Ge₆Si₅C₃ (space group Cm, no. 8), at 4 GPa | DFT (r2SCAN) | volume 16.1 Å³ per atom
ScGe₂ (space group Cmcm, no. 63), +2.25% shear strain between [100] and [001] | HISS | calculated band gap 0.00 eV [measured: unstrained ScGe2 (Cmcm): band gap = 0 eV (a metal, no gap)]
Ta3Nb (space group Cmcm) | r²SCAN+rVV10 (remark: doubtful: it includes the strain energy of another functional's geometry) | energy of formation 0.00 eV per atom
Ca₂HfNb₃Ir₄ (space group C222, no. 21), at 2 GPa | DFT (PBEsol) | density of states within about 0.2 eV of the Fermi level 0.382 states/eV per atom